{"formula": "orthorhombic Al₇CoTa₂Ti₂", "sg": "No. 44", "xc": "SOGGA", "N(E) within ~0.4 eV of E_F [states/eV per atom]": 0.589, "near-E_F spin polarization [%]": -2.34, "maximum site-projected spin moment [Bohr magnetons]": 0.505}
{"formula": "tetragonal YSrF₅", "sg": "No. 123", "xc": "DSH", "theoretical E_g^dir [eV]": 11.67}
{"formula": "InAlSe2", "sg": "P4/mmm", "xc": "hybrid DFT (HSE06)", "remark": "doubtful: it includes the strain energy of another functional's geometry", "formation energy [eV atom⁻¹]": -0.40}
{"formula": "hexagonal silicon(IV) oxide", "sg": "No. 182", "xc": "TASK", "m_e* [m_e]": 0.59, "expt.": "SiO2 (amorphous): electron mass 0.5 m_e (film, tunnelling effective mass, thermally grown thin oxide, Fowler-Nordheim tunnelling)"}
{"formula": "rhombohedral bismuth iron oxide", "sg": "No. 167", "xc": "DFT (r2SCAN)", "atomic volume [Å3/atom]": 12.0, "expt.": "BiFeO3 (R3c): volume 12.36 Å³/atom (296 K, diffraction)"}
{"formula": "monoclinic UNa₂O₃", "sg": "No. 12", "xc": "DFT (r2SCAN)", "atomic volume [Å3/atom]": 14.2}
{"formula": "B20 AlPt", "case": "+1% uniaxial strain along [110]", "xc": "DFT (r2SCAN)", "atomic volume [Å3/atom]": 14.6}
{"formula": "tetragonal CoIr₂Zr", "sg": "No. 123", "xc": "hybrid DFT (HSE06)", "lowest zone-centre optic mode frequency (negative when imaginary) [1/cm]": 147.0}
{"formula": "Y3Ag4Al2", "sg": "C2/m", "xc": "PET-OMat-S (machine-learned potential)", "remark": "without LO-TO splitting", "highest-frequency Γ mode without LO–TO splitting [1/cm]": 272}
{"formula": "La3InTe6", "sg": "R3m", "xc": "PET-OMAD-S+D3(BJ) (machine-learned potential)", "remark": "without LO-TO splitting", "highest-frequency Γ mode without LO–TO splitting [1/cm]": 168}
{"formula": "monoclinic C₂₈H₂₂O₂S₄", "sg": "No. 14", "case": "at 1 GPa", "xc": "r2SCAN+D3(BJ)-ATM", "atomic volume [Å3/atom]": 9.9, "expt.": "C28H22O2S4 (P21/c) at ambient pressure: volume 10.96 Å³/atom (173 K, diffraction)"}
{"formula": "tetragonal CuFeAg₂Sb₂O₈", "sg": "No. 81", "xc": "PET-OMat-S (machine-learned potential)", "remark": "doubtful: it relaxed to a cell whose proportions differ from the given one's by over 8%", "bulk modulus B_0 [GPa]": 43}
{"formula": "hexagonal NaICl₂", "sg": "No. 194", "xc": "DFT (PBEsol)", "atomic volume [Å3/atom]": 32.0}
{"formula": "orthorhombic V₂HfN₂", "sg": "No. 71", "case": "on the lattice of HfTi2N2", "xc": "DFT (PBEsol)", "N(E) within ~0.2 eV of E_F [states/eV per atom]": 0.763, "G_VRH [GPa]": 95.00, "E_VRH [GPa]": 239.4, "isotropic Poisson ratio (VRH)": 0.260, "isotropic aggregate V_P [km/s]": 5.878, "transverse elastic wave velocity in the polycrystal [km/s]": 3.348}
{"formula": "LaScCu2Ni2", "sg": "P-3m1", "xc": "revTPSS", "remark": "doubtful: it includes the strain energy of another functional's geometry", "formation energy [eV atom⁻¹]": -0.20}
{"formula": "trigonal carbon bisulfide", "sg": "No. 164", "xc": "r2SCAN+D3(BJ)", "theoretical density [g cm⁻³]": 2.980, "average nearest-neighbor distance ⟨d_NN⟩ [angstrom]": 2.083, "a-axis length [angstrom]": 2.899, "cell length c [angstrom]": 5.829, "shortest C nearest-neighbor distance [angstrom]": 2.083, "expt.": "CS2 (Cmce): density 1.554 g/cm³"}
{"formula": "rhombohedral Ge₄Sb₂S₇", "sg": "No. 166", "case": "-2% uniaxial strain along [1-100]", "xc": "r2SCAN+rVV10", "theoretical band gap [eV]": 0.34}
{"formula": "monoclinic CaGeAs₂O₈", "sg": "No. 12", "xc": "DFT (r2SCAN)", "average nearest-neighbor distance at the 10-coordinate Ca site [angstrom]": 2.733}
{"formula": "tetragonal MoAg₂MgSe₄", "sg": "No. 82", "xc": "DFT (PBEsol)", "remark": "not the ground state", "G_VRH [GPa]": 10.72, "E_VRH [GPa]": 30.23, "stiffness matrix element C11 [GPa]": 67.24, "stiffness matrix element C12 [GPa]": 50.82, "stiffness matrix element C13 [GPa]": 51.57, "stiffness matrix element C33 [GPa]": 63.58}
{"formula": "rhombohedral CdSiH₆", "sg": "No. 148", "xc": "MS2", "atomic volume [Å3/atom]": 9.4}
{"formula": "GaAl3SbAs3", "sg": "P3m1", "case": "+2.4% biaxial strain in the (0001) plane", "xc": "GFN1-xTB (tight binding)", "strain energy E_s [meV per atom]": 10.15, "mean in-plane stress (negative in compression) [GPa]": 2.809}
{"formula": "Sc2AsTe", "sg": "P63/mmc", "xc": "DFT (r2SCAN)", "bulk modulus B_0 [GPa]": 80}
{"formula": "cubic Sc₃GeN", "sg": "No. 221", "xc": "HSE12", "remark": "without LO-TO splitting", "highest-frequency Γ mode without LO–TO splitting [1/cm]": 555}
{"formula": "tetragonal Ag₂LiSbSe₄", "sg": "No. 82", "xc": "DFT-LDA", "remark": "doubtful: it includes the strain energy of another functional's geometry", "formation energy [eV atom⁻¹]": -0.24}